DFT results

crystal & symmetry & functional & cell volume per atom [Å³/atom] & experiment \\
\hline
HfSnS3 & Pnma & DFT (PBE) & 25.4 & volume = 23.42 Å³/atom (diffraction) \\